Li3AlF6 (trilithium hexafluoroaluminate) [C2/m, no. 12] by r2SCAN → ΔEf -3.44 eV per atom [experiment: Li3AlF6 (C2/c): formation enthalpy = -3384 kJ/mol, or -3.507 eV/atom (298 K, NIST-JANAF thermochemical tables)]
PbO (lead monoxide) [P213, no. 198] by r2SCAN → ΔEf -1.17 eV per atom [experiment: PbO (phase not stated): formation enthalpy = -218.2 kJ/mol]
La3AgSnS7 [P63, no. 173] by r2SCAN → density ρ 5.00 g cm⁻³, formation energy ΔEcp relative to the most competing phases -17 meV atom⁻¹, cohesive energy per atom 4.97 eV per atom [experiment: density = 5.158 g/cm³ (hexagonal, X-ray density)]
Cs3PdC2 [P-31m, no. 162] by r2SCAN → mean atomic volume 38.1 Å³/atom
NbO (niobium monoxide) [Fm-3m, no. 225] by r2SCAN → ΔEf -1.41 eV per atom [experiment: NbO (Pm-3m): formation enthalpy = -405.8 kJ/mol (298 K)]
BaGaGeH [P3m1, no. 156] by r²SCAN with spin-orbit coupling → ΔE_valley (VBM, r2SCAN) 0.000 meV
CsScO2 [Pna21, no. 33], temperature: 300 by r2SCAN → LTC in the direction of easiest heat flow at 300 K from the phonon Boltzmann equation at the r2SCAN level 1.28 W/m·K, lattice contribution to the thermal conductivity at 300 K (directional average, single isotope per element, r2SCAN + BTE) 1.21 W/m·K, fractional four-phonon contribution to the inverse lifetime of heat-carrying phonons at 300 K from Boltzmann transport theory at the r2SCAN level 21 %, cutoff MFP giving half of the total lattice thermal conductivity at 300 K by the BTE with the r2SCAN meta-GGA 1.2 nm
Pd3Sb4S4 [R3, no. 146] by r²SCAN+rVV10 → density ρ 6.79 g cm⁻³, cohesive energy per atom 3.71 eV per atom, density of states at the Fermi level 0.232 per eV per atom
ZnSO4 (anhydrous zinc sulfate) [Cmcm, no. 63] by r2SCAN → electronic dielectric constant 2.93
SrPt3Be2 [P6/mmm, no. 191] by phonons alone in PBEsol, at 300 K → electron λ_mfp(300 K) 15.1 nm
Y2CI [P63/mmc, no. 194] by PBE → smallest principal plasma frequency 1.52 eV, ωp (maximum over directions) 3.27 eV, vF (rms) 3.39 10⁵ m/s, electron mean free path–resistivity product λρ_0 22.2 10⁻¹⁶ Ω m², minimum ρλ over the transport axes 16.6 10⁻¹⁶ Ω m², product of bulk resistivity and mean free path along the least favourable axis 67.8 10⁻¹⁶ Ω m²
YIr3C [Pm-3m, no. 221] by PBEsol → ΔEf -0.22 eV per atom